* Ag2ZnSnS2Se2 (space group #42): LDA volume per atom 23 A^3/atom
* PdSe2 (palladium diselenide) (space group #58): WC near-Fermi-level density of states (DOS, window half-width ≈ 0.2 eV) 0.542 states/eV per atom
* WPt8 (space group #139): PBEsol near-Fermi-level density of states (DOS, window half-width ≈ 0.2 eV) 0.898 states/eV per atom, VRH shear modulus G 97.73 GPa, polycrystalline Young's modulus (Hill) 264.0 GPa, c11 420.8 GPa, c12 210.4 GPa, c13 249.4 GPa
* VPd2 (space group #71), -0.8% uniaxial deformation along [001]: PET-MAD-S 1.6 (machine-learned potential) (remark: without LO-TO splitting) maximum zone-center phonon frequency (no LO-TO splitting) 231 cm-1
* KNa2Sb (space group #225): PBEsol VRH shear modulus G 13.82 GPa, polycrystalline Young's modulus (Hill) 33.85 GPa, c11 33.10 GPa, c12 14.21 GPa, c44 17.83 GPa
* CuNiGe3O8 (space group #8), -0.75% (100) biaxial strain: r²SCAN (remark: doubtful: two programs disagree under PBEsol) net magnetic moment μ 0.2 μ_B/atom
* Ta5VPd4 (space group #65): r²SCAN formation energy -0.3 eV per atom
* K2Li3I5 (space group C2/m): AM05 calculated smallest direct gap 3.953 eV
* YScO2S (space group #99): PBEsol (remark: doubtful) phonon thermal conductivity along the c-axis at 300 K 9.467 W m⁻¹ K⁻¹
* KLaTe2 (space group R3m): PBE0 calculated smallest direct gap 3.555 eV
* CaSc2ZrO6 (space group #146), [11-20], [0001] shear strain component = +2.4%: MACE-MPA-0 (machine-learned potential) energy difference ΔE with respect to the unstrained lattice 1.508 meV/atom, shear stress τ 1.560 GPa
* TaW2MoCo2 (space group #42): GAM calculated bandgap 0.0 eV
* In3AlPAs3 (space group #8): r²SCAN lattice parameter along the a axis 13.95 angstrom, b-axis lattice constant 4.205 angstrom, lattice parameter c 7.277 angstrom, ρ_calc 4.955 g cm⁻³, ⟨d_NN⟩ 2.516 angstrom, lattice parameter β (conventional cell) 99.87 deg
* Ta2WTi (space group #225): LDA (remark: without LO-TO splitting) maximum zone-center phonon frequency (no LO-TO splitting) 228 cm-1
* MgZn5S3Se3 (space group #156): MACE-MPA-0 (machine-learned potential) lowest optical phonon frequency at Γ (imaginary shown as negative) 29.99 cm-1
* Mg5ZnO6 (space group #187), P = 4 GPa: r²SCAN lattice parameter along the a axis 3.446 angstrom, lattice parameter c 12.51 angstrom, ρ_calc 3.651 g cm⁻³, ⟨d_NN⟩ 1.990 angstrom, min. O–1NN distance 1.990 angstrom, first-shell O bond distance (max.) 2.126 angstrom
* CS2 (carbon disulfide) (space group #167), P = 8 GPa: PET-MAD-S 1.6+D3(BJ) (machine-learned potential) (remark: without LO-TO splitting) maximum zone-center phonon frequency (no LO-TO splitting) 1595 cm-1 [expt.: CS2 (Cmce) at ambient pressure: highest zone-centre phonon 1530 cm⁻¹ (ATR infrared)]
* beta-beryllium oxide, +1% (110) biaxial strain: r2SCAN+rVV10 calculated bandgap 7.9 eV [expt.: unstrained BeO (wurtzite, P63mc): band gap 10.5 eV (approximate value)]
* WAs2 (tungsten diarsenide) (space group #12): MS-B86bl near-Fermi-level density of states (DOS, window half-width ≈ 0.2 eV) 0.367 states/eV per atom
* Rb2HfBr4I2 (space group #12): PET-OMat-S (machine-learned potential) bulk modulus B 6 GPa
* CsLiPdH2 (space group #107): r²SCAN ρ_calc 4.165 g cm⁻³, ⟨d_NN⟩ 2.099 angstrom, lattice parameter along the a axis 3.676 angstrom, lattice parameter c 14.65 angstrom, mean bond length between the Li site and its 10 nearest neighbours 2.893 angstrom
* PbZnCd2Se2Te2 (space group #8): r²SCAN electron effective mass m* 0.23 m₀
* NaCd2AlSe3S (space group #8): mTASK (remark: doubtful) hole conductivity effective mass (directional harmonic mean) 0.814 m₀
* theta-alumina: LDA volume per atom 9 A^3/atom [expt.: volume 9.37 Å³/atom (diffraction)]